Q: What does HSE06@PBE give for the (110) surface of beta-SiC (9.3 Å film, hydrogen-capped)?
A: The theoretical band gap is 3.0 eV.
In the lab, bulk SiC (F-43m) shows a band gap of 2.3 eV.

Q: What does DFT-LDA give for the (101) surface of tetragonal Pt₂Si (9.9 Å film)?
A: The theoretical band gap is 0.0 eV.